| compound | space group | system | method | result | measured |
|---|---|---|---|---|---|
| Cu5NbO4 | P4/n, No. 85 | non-spin-polarized | DFT-r2SCAN | density 5.99 g/cm³; cohesive energy 4.70 eV/atom; states at Fermi level 0.162 per eV per atom | - |
| Y2NiSnSe6 | P1, No. 1 | - | r²SCAN+rVV10 | energy of formation -1.25 eV/atom | - |
| LaOsO4 | Cmc21, No. 36 | - | DFT-HSE06 | net moment 0.00 μB/atom | - |
| Fe3N3H2 | P-1, No. 2 | - | DFT-r2SCAN | net moment 0.00 μB/atom | - |
| chalcopyrite ZnSnSb2 | - | - | r²SCAN+rVV10 | bulk modulus 50 GPa | bulk modulus = 52.6 GPa (polycrystal, from pulse-echo speeds of sound extrapolated to zero porosity) |
| MgFe2O4 | I-43d, No. 220 | - | r²SCAN, by a search for non-collinear orders | net moment with spins free to turn 0.00 μB per formula unit | - |
| SiS2-type BeCl2 | - | - | optB86b-vdW | net moment 0.00 μB/atom | - |
| Li2Fe2Ru2O9 | P-3c1, No. 165 | transition: Néel | r²SCAN linear response | mean-field Néel temperature by linear response 1124 K; Curie-Weiss temperature by linear response -751 K; magnon bandwidth by linear response 289 meV; magnon speed by linear response 35.2 km/s | - |
| Zn2FeScO5 | P63/mmc, No. 194 | - | r²SCAN+U | volume 11.5 Å³/atom | - |
| ZnAuF3 | P-1, No. 2 | - | DFT-r2SCAN | density 7.99 g/cm³; energy above competing phases 47 meV/atom; cohesive energy 3.34 eV/atom; states at Fermi level 0.04 per eV per atom | - |
| Zr3Ni4Bi4 | I-42m, No. 121 | - | DFT-r2SCAN | net moment 0.00 μB/atom | - |
| AlW3Mo2O12 | Cmmm | - | r²SCAN+U | largest atomic moment 1.64 μB; magnetisation 0.00 T; lead of parallel spins over the best other order -7 meV per magnetic atom | - |